{"formula": "SiC", "sg": "P3m1", "xc": "G0W0+BSE", "real part of the complex refractive index at 589 nm with excitonic effects": 2.654, "expt.": "SiC (moissanite, P63mc): refractive index = 2.67"}
{"formula": "cubic Ca₂AuBi", "sg": "Fm3̄m, no. 225", "case": "-2.25% biaxial strain parallel to (001), zero out-of-plane strain", "xc": "r2SCAN meta-GGA", "strain energy [meV/atom]": 10.72, "average in-plane stress (tensile positive) [GPa]": -2.942}
{"formula": "tetragonal Ga₃NP₂", "sg": "I4̄m2, no. 119", "case": "-1% [001] uniaxial strain", "xc": "GGA-PBEsol", "strain energy [meV/atom]": 0.616, "uniaxial normal stress (compression negative) [GPa]": -0.994}
{"formula": "tetragonal beryllium selenide (BeSe)", "sg": "P4/nmm, no. 129", "case": "under uniaxial strain of +1% in the [100] direction, other dimensions fixed", "xc": "AK13", "calculated band gap [eV]": 4.05, "expt.": "unstrained BeSe (F-43m): band gap = 4.2 eV"}
{"formula": "monoclinic Cr₂Ta₂C₃", "sg": "C2/m, no. 12", "xc": "r2SCAN meta-GGA", "cell parameter a [angstrom]": 10.33, "unit cell dimension b [angstrom]": 3.019, "unit-cell edge length c [angstrom]": 5.149, "D_calc [g/cm^3]": 11.01, "mean NN distance [angstrom]": 2.022, "angle β between the conventional lattice vectors a and c [deg]": 109.4}
{"formula": "CsAg2Cl3", "sg": "Immm", "xc": "r2SCAN meta-GGA", "total (electronic + ionic) dielectric constant": 8.0}
{"formula": "VAsO5", "sg": "P4/nmm", "xc": "PBEsol+U+D3(BJ)-ATM", "total (electronic + ionic) dielectric constant": 16.1}
{"formula": "orthorhombic Al₂TaNbS₈", "sg": "Immm, no. 71", "xc": "GGA-PBEsol", "electronic DOS in a window of about ±0.4 eV centered on the Fermi energy [states/eV per atom]": 0.189}
{"formula": "cubic Ti₃Sn", "sg": "Pm3̄n, no. 223", "xc": "GGA-PBEsol", "atomic volume [Å3/atom]": 17.3}
{"formula": "hcp silver", "sg": "P6₃/mmc, no. 194", "xc": "mBEEF", "atomic volume [Å3/atom]": 17.5, "expt.": "volume = 17.81 Å³/atom (diffraction)"}
{"formula": "gold (Au)", "case": "under uniaxial strain of +1.5% in the [111] direction, other dimensions fixed", "xc": "r2SCAN meta-GGA", "ρ(300 K) [μΩ-cm]": 3.2, "expt.": "unstrained Au (Fm-3m): resistivity = 2.22 μΩ cm (293 K)"}
{"formula": "Na2AgTlCl6", "sg": "R3", "xc": "DFT-LDA", "effective mass of electrons [m₀]": 0.48}